First-principles data

We ran DFT-r2SCAN on Na4WO5 (I4) and found that its density ρ is 4.79 g/cm³ and its energy relative to competing phases is 28 meV/atom. When ZrBeC (P63/mmc) is calculated with DFT-PBE, the magnetization M is 0.00 μ_B/atom. We ran DFT-r2SCAN on GdCu2I5 (C2) and found that its ΔH_f is -0.88 eV/atom. We ran DFT-HSE06 on La2Mg3N4 (P-3m1) and found that its calculated E_g (direct) is 2.10 eV. When SbSI (Pnma) is calculated with DFT-HSE06, the calculated E_g (direct) is 2.17 eV. In the lab, SbSI (Pnma) shows a smallest direct gap of 1.88 eV (paraelectric, along c, 298 K, E parallel to c, absorption edge). When LuSbO4 (P-1) is calculated with DFT-r2SCAN, the bulk modulus K is 165 GPa. We ran DFT-r2SCAN on Ba4Mg2Ta2O11 (I4/mmm) (no spin) and found that its V/N is 14.3 Å³/atom. When BaIrGe3 (I4mm) is calculated with DFT-PBE, the ΔH_f is -0.53 eV/atom. When NaV2F6 (P42nm) is calculated with r²SCAN+U, the magnetization M is 0.56 μ_B/atom. When CsPtHg3 (Pm-3m) is calculated with r²SCAN+rVV10, the bulk modulus K is 51 GPa. We ran r²SCAN+rVV10 on RhTe4 (P21/c) and found that its V/N is 27.6 Å³/atom. When CrMoSb2O6 (R3) is calculated with DFT-r2SCAN, the ΔH_f is -1.73 eV/atom. When Cs2YGaBr6 (Fm-3m) is calculated with r²SCAN+rVV10, the density ρ is 4.01 g/cm³, the energy relative to competing phases is 60 meV/atom and the E_coh is 3.60 eV/atom. When Ba5Po3F4 (P4/mmm) is calculated with DFT-HSE06, the calculated band-gap energy is 1.92 eV. When ZnMnF6 (R-3) is calculated with DFT-r2SCAN, the largest local moment is 2.44 Bohr magnetons, the saturation magnetisation μ_0M_s is 0.37 T and the FM stabilisation energy against the most favourable competing order is 1 meV per magnetic atom. Experiment gives it a saturation moment per atom of 0.359 μB (LiSbF6 type, 4.2 K, magnetization vs 1/H). When GdTe3 (Cmcm) is calculated with r²SCAN+rVV10, the magnetization M is 0.00 μ_B/atom. We ran DFT-r2SCAN on Na5Ti3O8 (F222) (remark: the magnetic order is undecided) and found that its magnetization M is 0.06 μ_B/atom. When Al(OH)3·H2O (Pc) is calculated with r²SCAN+D4, the V/N is 6.5 Å³/atom. We ran DFT-r2SCAN on CsPF6 (Pa-3) and found that its high-frequency dielectric constant ε_∞ (r2SCAN) is 1.87. We ran DFT-HSE06 on kalsilite (KAlSiO4) (P63) and found that its V/N is 14.6 Å³/atom. Experimentally, it has a volume of 14.32 Å³/atom (diffraction). When Rb3Mn2Cl7 (I4/mmm) is calculated with r²SCAN+U+rVV10 fit to orders, mean field, the mean-field T_N from exchange constants fitted to magnetic orderings is 128 K. We ran r²SCAN+rVV10 on BiAuSe2 (R-3m) and found that its density ρ is 9.82 g/cm³, its energy relative to competing phases is 154 meV/atom, its E_coh is 3.08 eV/atom and its N(E_F) is 0.22 per eV per atom. When WCl4 (Ccc2) is calculated with r²SCAN+U+rVV10, the largest local moment is 1.18 Bohr magnetons, the saturation magnetisation μ_0M_s is 0.18 T and the FM stabilisation energy against the most favourable competing order is 1.3 meV per magnetic atom. When K2MgV2O7 (P42/mnm) is calculated with DFT-r2SCAN, the V/N is 16.6 Å³/atom. When it is measured, the volume is 16.62 Å³/atom (diffraction).